orthorhombic ordered MnP0.5As0.5 (Pmn21), P_Mn⁰ defect (site 2 of 2), 32 atoms per supercell / r2SCAN / near-Fermi-level density of states (DOS, window half-width ≈ 0.4 eV) 0.548 states/eV per atom / spin polarisation in the vicinity of the Fermi level -20.91 % / net magnetic moment of the simulation cell (spin only) 24.38 μB / highest spin magnetic moment among all atomic sites 2.378 μB
tetragonal SiTa2 (I4/mcm), Be_Si defect, 12.5% Be-doped / PBEsol / near-Fermi-level density of states (DOS, window half-width ≈ 0.4 eV) 0.566 states/eV per atom
β-MoB2 (R-3m), Pd substituting for Mo, 25% Pd / r²SCAN+SOC / near-Fermi-level density of states (DOS, window half-width ≈ 0.4 eV) 0.193 states/eV per atom
MgNbGa2 (P4/mmm), Cd substituting for Mg, 1 in 8 / PBEsol / near-Fermi-level density of states (DOS, window half-width ≈ 0.4 eV) 0.566 states/eV per atom
TaPt2SSe5 (P3m1), neutral Ta interstitial, 36-atom cell / r²SCAN+D3(BJ) / near-Fermi-level density of states (DOS, window half-width ≈ 0.4 eV) 0.356 states/eV per atom
CaPtPdAl2 (P4/nmm), neutral Al vacancy (5-fold site), 30-atom cell / r2SCAN / near-Fermi-level density of states (DOS, window half-width ≈ 0.4 eV) 0.420 states/eV per atom
BaSi2 (P6/mmm), neutral S interstitial, 36-atom cell / r²SCAN+SOC / near-Fermi-level density of states (DOS, window half-width ≈ 0.4 eV) 0.499 states/eV per atom
tetragonal Mo5NbW2 (I4/mmm), Mo_W⁰ defect, 32 atoms per supercell / r²SCAN+SOC / near-Fermi-level density of states (DOS, window half-width ≈ 0.4 eV) 0.469 states/eV per atom
orthorhombic Ge11Sn (C222), Sn_Ge⁰ defect (site 5 of 5), 24 atoms per supercell / GFN1-xTB (tight binding) / near-Fermi-level density of states (DOS, window half-width ≈ 0.4 eV) 0.076 states/eV per atom
cubic AuMg3N (Pm-3m), Mg_i⁰ defect, 40 atoms per supercell / rev-vdW-DF2 (remark: doubtful) / near-Fermi-level density of states (DOS, window half-width ≈ 0.4 eV) 0.291 states/eV per atom
Fe3Ge (Fm-3m) / HSE06 / near-Fermi-level density of states (DOS, window half-width ≈ 0.4 eV) 0.567 states/eV per atom / spin polarisation in the vicinity of the Fermi level -59.08 % / highest spin magnetic moment among all atomic sites 2.834 μB; vs lab value: Fe3Ge (Pm-3m): ordered moment = 2.2 μB (for Fe, by magnetisation measurements)
Nb3B4 (C2/m) / HSE06 / near-Fermi-level density of states (DOS, window half-width ≈ 0.4 eV) 0.249 states/eV per atom
Sc5Ge3 (P63/mcm), Au substituting for Sc (8-fold site), 1 in 20 / r²SCAN+SOC / near-Fermi-level density of states (DOS, window half-width ≈ 0.4 eV) 0.565 states/eV per atom
Sn4S3Se3Te2 (Pm), neutral Sn-on-Te antisite (site 2 of 2), 24-atom cell / LDA / near-Fermi-level density of states (DOS, window half-width ≈ 0.4 eV) 0.247 states/eV per atom
orthorhombic Mo3Se8Ta (Imm2) / MS-PBEl / near-Fermi-level density of states (DOS, window half-width ≈ 0.4 eV) 0.308 states/eV per atom
monoclinic Pt2Se5Te3Zr2 (Pm) / rev-vdW-DF2 / near-Fermi-level density of states (DOS, window half-width ≈ 0.4 eV) 0.258 states/eV per atom
orthorhombic Ga2Sc5Si (Fmmm), Sc_Ga⁰ defect, 32 atoms per supercell / r²SCAN+SOC / near-Fermi-level density of states (DOS, window half-width ≈ 0.4 eV) 0.983 states/eV per atom
rhombohedral Mn3Si (R-3m) / r2SCAN / near-Fermi-level density of states (DOS, window half-width ≈ 0.4 eV) 0.797 states/eV per atom / spin polarisation in the vicinity of the Fermi level -34.23 % / Hill-averaged shear modulus G_H 83.59 GPa / Hill-averaged Young's modulus 212.2 GPa / C11 317.1 GPa / C12 92.05 GPa
orthorhombic Si8TaTi4V3 (Pmm2) / HSE06 / near-Fermi-level density of states (DOS, window half-width ≈ 0.4 eV) 0.406 states/eV per atom
Y2AgGa9 (P4/mmm), neutral H interstitial, 24-atom cell / PBEsol / near-Fermi-level density of states (DOS, window half-width ≈ 0.4 eV) 0.329 states/eV per atom
CaAu7 (Fm-3m), neutral Au vacancy (next to 12 Au), 32-atom cell / HISS / near-Fermi-level density of states (DOS, window half-width ≈ 0.4 eV) 0.278 states/eV per atom
tetragonal Fe6Ni4PdPt (P4mm) / HSE06 / near-Fermi-level density of states (DOS, window half-width ≈ 0.4 eV) 0.409 states/eV per atom / spin polarisation in the vicinity of the Fermi level -47.04 % / highest spin magnetic moment among all atomic sites 3.344 μB
orthorhombic F5Pd2Rb (Imma), V_Pd⁰ defect (4-fold site), 32 atoms per supercell / HISS / near-Fermi-level density of states (DOS, window half-width ≈ 0.4 eV) 0.012 states/eV per atom
Ca2La4As3N2 (I4/mmm), neutral O interstitial, 33-atom cell / LDA / near-Fermi-level density of states (DOS, window half-width ≈ 0.4 eV) 0.142 states/eV per atom
CaNi3Al2 (P6/mmm), Zr substituting for Ca, 1 in 6 / r2SCAN / near-Fermi-level density of states (DOS, window half-width ≈ 0.4 eV) 0.462 states/eV per atom
Sr2YRh4Sb3 (P-4m2), neutral Sb interstitial, 30-atom cell / MS0 / near-Fermi-level density of states (DOS, window half-width ≈ 0.4 eV) 0.578 states/eV per atom
tetragonal IrLa8Pt5 (I-4) / r²SCAN+rVV10 / near-Fermi-level density of states (DOS, window half-width ≈ 0.4 eV) 0.847 states/eV per atom
GaAl3N2As2 (P3m1) / mBEEF / near-Fermi-level density of states (DOS, window half-width ≈ 0.4 eV) 0.091 states/eV per atom
tetragonal Si3Ta5, Fe_Ta defect (site 3 of 3), 10% Fe-doped / HISS / near-Fermi-level density of states (DOS, window half-width ≈ 0.4 eV) 0.263 states/eV per atom / spin polarisation in the vicinity of the Fermi level 4.22 % / net magnetic moment of the simulation cell (spin only) 3.573 μB / highest spin magnetic moment among all atomic sites 3.349 μB
monoclinic AuBiMgTe3 (P21/m) / r2SCAN / near-Fermi-level density of states (DOS, window half-width ≈ 0.4 eV) 0.238 states/eV per atom / Hill-averaged shear modulus G_H 12.83 GPa / Hill-averaged Young's modulus 33.67 GPa / VRH Poisson's ratio 0.312 / longitudinal wave velocity of the polycrystalline aggregate 2.511 km s⁻¹ / S-wave velocity of the polycrystalline material 1.312 km s⁻¹
trigonal C3Ta2Ti (P-3m1), Ta_Ti⁰ defect, 48 atoms per supercell / r2SCAN / near-Fermi-level density of states (DOS, window half-width ≈ 0.4 eV) 0.302 states/eV per atom
rhombohedral ordered Ag3In0.5Al0.5 (R-3), In_i⁰ defect, 32 atoms per supercell / PBEsol / near-Fermi-level density of states (DOS, window half-width ≈ 0.4 eV) 0.267 states/eV per atom